DFT results

## orthorhombic In4CO4 (Cmc21, #36)
DFT (r2SCAN) results
calculated band gap: 1.5 eV

## orthorhombic Hg2KCl5 (Immm, #71)
DSH results
calculated band gap: 3.3 eV

## orthorhombic Pb2Si2CGe3 (Cmm2, #35)
hybrid DFT (HSE06) results
calculated band gap: 0.0 eV

## hexagonal ordered Hf1.5Ti0.5CS (P-6m2, #187)
DFT (LDA) results
calculated band gap: 0.0 eV

## stannite CZGeSe, +2.25% equibiaxial strain in (110), other strain components zero
hybrid DFT (HSE06) results
calculated band gap: 0.7 eV
experimental value: unstrained Cu2ZnGeSe4 (I-4): band gap = 1.38 eV (powder, diffuse reflectance)

## orthorhombic NiSi2P3 (Imm2, #44), uniaxial [001] strain of +3%, laterally clamped
rMS-RPBEl results
calculated band gap: 0.0 eV

## rhombohedral In3ScSr2O8 (R-3m, #166), at the lattice parameters of Sr2In3GaO8
GW (G0W0 from PBEsol) results
calculated band gap: 3.7 eV

## rhombohedral TaRb3SeTe3 (R3m, #160)
hybrid DFT (HSE06) results
calculated band gap: 2.2 eV